{"formula": "hexagonal hafnium gallium nitride Hf2GaN", "sg": "P6_3/mmc", "xc": "PET-OMat-S (machine-learned potential)", "remark": "without LO-TO splitting", "highest-frequency Γ mode without LO–TO splitting [cm-1]": 532}
{"formula": "Lu2Ni2Te", "sg": "P-6m2", "xc": "WC", "average DOS within approximately ±0.2 eV of the Fermi level [states/eV per atom]": 1.131}
{"formula": "cubic ZrCoBi intermetallic", "sg": "F-43m", "xc": "PET-MAD-S 1.6 (machine-learned potential)", "directionally averaged lattice thermal conductivity κL at room temperature [W/m·K]": 15.36, "directionally averaged lattice thermal conductivity at room temperature without isotope scattering [W/m·K]": 15.62, "expt.": "thermal conductivity 9 W/(m K) (polycrystal, 295 K, less the electrons' part)"}
{"formula": "chalcopyrite ZnGeSb2", "sg": "I-42d", "case": "+1.5% biaxial strain in the (001) plane", "xc": "r2SCAN", "remark": "without LO-TO splitting", "highest-frequency Γ mode without LO–TO splitting [cm-1]": 222}
{"formula": "tetragonal MgCu2GeTe4", "sg": "I-42m", "xc": "PET-OMat-S+D3(BJ) (machine-learned potential)", "compression modulus [GPa]": 51}
{"formula": "monoclinic scandium indium niobium sulfide ScInNb2S8", "sg": "P2", "xc": "PBEsol", "average volume per atom [Å^3/atom]": 20.6}
{"formula": "In2Te", "sg": "Cmcm", "case": "-2% biaxial strain in the (100) plane", "xc": "HISS+SOC", "calculated bandgap energy [eV]": 0.00}
{"formula": "monoclinic Mg3Ge2CN6", "sg": "C2/m", "xc": "PET-OMAD-S (machine-learned potential)", "average volume per atom [Å^3/atom]": 12.1}
{"formula": "rhombohedral B12AsP", "sg": "R3m", "xc": "PET-OMAD-S (machine-learned potential)", "E_form [eV per atom]": -0.22}
{"formula": "tetragonal lanthanum iridium gallium antimonide La2IrGaSb", "sg": "P4/mmm", "case": "on the lattice of La2CoGaSb", "xc": "r2SCAN", "average DOS within approximately ±0.2 eV of the Fermi level [states/eV per atom]": 0.398}
{"formula": "hexagonal Ta4N2PAs", "sg": "P-6m2", "xc": "PBEsol", "average volume per atom [Å^3/atom]": 13.4}
{"formula": "tetragonal indium gallium phosphide In2GaP3", "sg": "I-4m2", "case": "at 1 GPa", "xc": "PET-OMat-S (machine-learned potential)", "average volume per atom [Å^3/atom]": 24.1}